## NaCl-type strontium monoxide, Er substituting for Sr, dopant: Er, 25%
r²SCAN+SOC results
remark: doubtful
net spin moment of the cell: 2.624 μB
largest spin moment on one atom: 2.438 μB
largest orbital moment on one atom, in size: 1.211 μB

## tetragonal V4Rh5(100) [I4/mmm], 8.0 Å thick layer
PBEsol results
theoretical band gap: 0.00 eV

## tetragonal Cs2SCl4Br2 [I4/mmm]
r2SCAN results
energy of formation: -1.18 eV/atom

## triclinic V2Pt3Se5Te5 [P1], neutral Pt interstitial, cell size N_atoms = 30
r²SCAN+D3(BJ) results
largest shift of a host atom: 0.380 Å

## In3Sn [I4/mmm], (100) surface, 9.4 Å film
r2SCAN results
mean distance to the nearest neighbour: 3.261 Å
distance between the film's outermost nuclei: 7.090 Å
shortest distance between two atoms: 3.239 Å

## cubic Ta3Fe [Pm-3n], Ti substituting for Ta, sublattice concentration 1/24
optB88-vdW results
density of states within about 0.4 eV of the Fermi level: 0.810 states/eV per atom

## BaY2O4 [Fd-3m]
r2SCAN results
Poisson's ratio (Hill average): 0.363
longitudinal speed of sound in a polycrystal: 5.548 km/s
transverse speed of sound in a polycrystal: 2.576 km/s
elastic Debye temperature: 331.9 K

## orthorhombic BaPb3Mg2F12 [Amm2]
SevenNet-0 (machine-learned potential) results
remark: doubtful: the cell and its end members may not have kept one structure
energy of mixing from Ba2MgF6 and Pb2MgF6 in the I4/mmm structure: -10.85 meV/atom

## Si4C [C2/m], neutral Si vacancy (site 3 of 4), 30-atom cell
LDA results
density of states within about 0.4 eV of the Fermi level: 0.202 states/eV per atom

## SnTeS4 [P2/m], sheet, 4 layers
r²SCAN+D3(BJ)-ATM results
electron affinity: 5.16 eV

## CaHf3Pd12 [P4/mmm], neutral Hf vacancy (site 2 of 2), 32-atom cell
r2SCAN results
mean outward shift of the defect site's first shell of neighbours: -0.036 Å
largest shift of a host atom: 0.164 Å

## tetragonal ScZrP2 [P4/mmm]
HISS results
density of states within about 0.4 eV of the Fermi level: 0.240 states/eV per atom

## orthorhombic GaAl2PSb2(100) [Imm2], 8.4 Å thick layer
vdW-DF2 results
electron affinity: 3.97 eV

## cubic Ca2RuH6 [Fm-3m]
PBEsol results
longitudinal speed of sound in a polycrystal: 5.906 km/s
transverse speed of sound in a polycrystal: 3.574 km/s
elastic Debye temperature: 545.5 K

## SnGe5Si2 [P3m1], Ga substituting for Si (site 4 of 4), 1 in 12
LDA results
remark: doubtful: it includes the strain energy of another functional's geometry
substitution energy: -0.25 eV

## ZrTa2 [P63/mmc], (10-10) surface, 14.4 Å film
r²SCAN+D3(BJ) results
density of states within about 0.2 eV of the Fermi level: 1.348 states/eV per atom

## monoclinic Cd2SnBr6 [C2/m], freestanding sheet, 2 ML
SOGGA results
theoretical band gap: 2.33 eV

## tetragonal Sc3Ir2Sn(110) [P4/mmm], 8.8 Å thick layer
vdW-DF3-opt2 results
density of states within about 0.2 eV of the Fermi level: 0.646 states/eV per atom

## LaNiBi [F-43m]
HSE06 results
theoretical widest gap near the Fermi level: 0.565 eV
theoretical gap between filled and empty levels: 0.565 eV

## orthorhombic Al3In2P3Sb2 [Imm2]
r2SCAN results
energy of formation: -0.40 eV/atom

## rhombohedral SrB2NbO6 [R-3]
r2SCAN results
lattice constant a: 5.057 Å
lattice constant c: 16.11 Å

## PdAuBi6 [R-3]
PBEsol results
elastic constant C33: 77.62 GPa
elastic constant C44: 15.98 GPa
Poisson's ratio (Hill average): 0.412
longitudinal speed of sound in a polycrystal: 2.695 km/s
transverse speed of sound in a polycrystal: 1.040 km/s
elastic Debye temperature: 116.4 K

## monoclinic LaZnIn [C2/m]
MACE-MPA-0 (machine-learned potential) results
shear modulus (Hill average): 27.88 GPa
Young's modulus (Hill average): 70.89 GPa
Poisson's ratio (Hill average): 0.271
longitudinal speed of sound in a polycrystal: 3.591 km/s
transverse speed of sound in a polycrystal: 2.012 km/s
elastic Debye temperature: 226.1 K

## NbWS2Te2, neutral W-site vacancy in a sheet, 36-atom supercell, referenced to the pure elements
HSE06 results
remark: doubtful: it includes the strain energy of another functional's geometry
defect formation energy: 3.25 eV

## wurtz-stannite Li2CdGeO4, Ga substituting for Ge, sublattice concentration 1/4
PBEsol results
net spin moment of the cell: 1 μB
largest spin moment on one atom: 0.172 μB

## orthorhombic Pt2CuAl [Pmmm], Zn substituting for Cu, sublattice concentration 1/8
r²SCAN+rVV10 results
density of states within about 0.4 eV of the Fermi level: 0.220 states/eV per atom

## triclinic Ag5In2Sn2(010) [P-1], 10.2 Å thick layer
HISS results
remark: doubtful: it includes the strain energy of another functional's geometry
surface energy: 0.52 J/m2

## tetragonal Mn3Au4(110) [I4/mmm], 7.0 Å thick layer
GAM results
remark: not the ground state
net moment: 1.85 μB/atom

## tetragonal YGa6AlN8 [P-42m], neutral Al on the Ga site (site 1 of 3), 32-atom supercell, referenced to the pure elements
PBEsol results
defect formation energy: -1.71 eV

## α-Si3N4 [P31c], Ag substituting for Si (site 1 of 2), 1 in 24
HSE06 results
theoretical widest gap near the Fermi level: 3.710 eV
theoretical gap between filled and empty levels: 1.305 eV
net spin moment of the cell: 1 μB
largest spin moment on one atom: 0.330 μB
observed: undoped Si3N4 (P31c): optical gap 5.6 eV (powder, diffuse reflectance edge)

## tetragonal MgBeSn2As4(100) [I-4], 8.7 Å thick layer
r2SCAN results
electron affinity: 3.89 eV

## monoclinic FePd2Ni7 [P2/m], Cu substituting for Pd, sublattice concentration 1/6
PBEsol results
density of states within about 0.4 eV of the Fermi level: 1.256 states/eV per atom
spin polarisation near the Fermi level: -55.11 %
net spin moment of the cell: 22.64 μB
largest spin moment on one atom: 2.768 μB